{"formula": "GaAlSb2", "sg": "P3m1", "xc": "r²SCAN", "V/N [Å^3/atom]": 29.2}
{"formula": "Ti3Fe5", "sg": "Im-3m", "xc": "GGA-PBEsol", "V/N [Å^3/atom]": 12.0}
{"formula": "C54 TiSi2", "expt.": "volume 14.14 Å³/atom (diffraction)", "xc": "DFT-LDA", "V/N [Å^3/atom]": 13.5}
{"formula": "alpha-Ti3AlC2", "case": "+2% uniaxial deformation along [11-20]", "xc": "GGA-PBE", "V/N [Å^3/atom]": 12.9}
{"formula": "PtAgCu3", "sg": "R3m", "xc": "EAM (force field)", "V/N [Å^3/atom]": 13.5}
{"formula": "Pb3ZrTi2O9", "sg": "P4mm", "xc": "GGA-PBE", "remark": "doubtful: it relaxed to a cell whose proportions differ from the given one's by over 8%", "V/N [Å^3/atom]": 14.4}
{"formula": "InSbTe3", "sg": "Immm", "case": "under 6 GPa", "xc": "DFT-LDA", "V/N [Å^3/atom]": 27.4}
{"formula": "Si6CGe5", "sg": "P3m1", "case": "under 2 GPa", "xc": "GGA-PBE", "V/N [Å^3/atom]": 19.7}